1. Mn$_2$V$_3$GaS$_8$ (space group R-3m, No. 166): PBEsol (remark: not the ground state) mean density of states in a window of roughly ±0.4 eV centred on E$_F$ 0.767 states/eV per atom, degree of spin polarisation around E$_F$ 51.75 %, shear modulus (VRH average) 9.94 GPa, Young's modulus (Voigt–Reuss–Hill average) 28.48 GPa, second-order elastic constant C$_{11}$ 70.68 GPa, second-order elastic constant C$_{12}$ 61.18 GPa
2. Ta$_2$NbW$_5$ (space group Fmmm, No. 69): MS2 mean density of states in a window of roughly ±0.4 eV centred on E$_F$ 0.532 states/eV per atom
3. Mo$_{10}$B$_4$AsP (space group I422, No. 97), +1% uniaxial strain along [100]: LDA mean density of states in a window of roughly ±0.4 eV centred on E$_F$ 0.676 states/eV per atom
4. In2SnGeGa2Se6 (space group Amm2), +2.25% biaxial strain in the (001) plane, other dimensions held: HSE06 mean density of states in a window of roughly ±0.4 eV centred on E$_F$ 0.336 states/eV per atom
5. CoIrSb2O8 (space group P-1), -0.75% biaxial strain in the (010) plane: PBEsol mean density of states in a window of roughly ±0.4 eV centred on E$_F$ 0.486 states/eV per atom, E$_{strain}$ 0.910 meV per atom, average of the two in-plane principal stresses (tension taken as positive) -1.506 GPa
6. Cu$_3$SbSe$_4$ (space group Amm2, No. 38): BLYP mean density of states in a window of roughly ±0.4 eV centred on E$_F$ 0.558 states/eV per atom
7. InBi$_4$Se$_7$ (space group P-3m1, No. 164), +2% biaxial strain in the (0001) plane, other dimensions held: r²SCAN+D3(BJ) (remark: doubtful: the average over energy may be far from the value at the Fermi level itself, and can even change the other way) mean density of states in a window of roughly ±0.4 eV centred on E$_F$ 0.241 states/eV per atom
8. Ir$_2$PtMn (space group Pmmm, No. 47): HSE06 mean density of states in a window of roughly ±0.4 eV centred on E$_F$ 0.593 states/eV per atom, maximum local spin moment 3.900 Bohr magnetons
9. Mn3AuN (space group P-4m2), +3% biaxial strain in the (110) plane, other dimensions held: PBEsol mean density of states in a window of roughly ±0.4 eV centred on E$_F$ 0.907 states/eV per atom, maximum local spin moment 3.128 Bohr magnetons, E$_{strain}$ 19.10 meV per atom, average of the two in-plane principal stresses (tension taken as positive) 8.631 GPa
10. tetragonal ZnV$_2$O$_4$, +2% biaxial strain in the (100) plane: BEEF-vdW mean density of states in a window of roughly ±0.4 eV centred on E$_F$ 0.609 states/eV per atom, maximum local spin moment 1.659 Bohr magnetons [expt.: unstrained ZnV2O4 (I41/amd): ordered moment = 0.65 μB (for V, 1.8 K, neutron powder diffraction)]
11. HfZrNi8As4 (space group Cmmm), -1% biaxial strain in the (100) plane: PBEsol mean density of states in a window of roughly ±0.4 eV centred on E$_F$ 0.706 states/eV per atom, E$_{strain}$ 2.694 meV per atom, average of the two in-plane principal stresses (tension taken as positive) -3.246 GPa
12. TiRuP$_2$O$_8$ (space group Amm2, No. 38): PBEsol mean density of states in a window of roughly ±0.4 eV centred on E$_F$ 0.309 states/eV per atom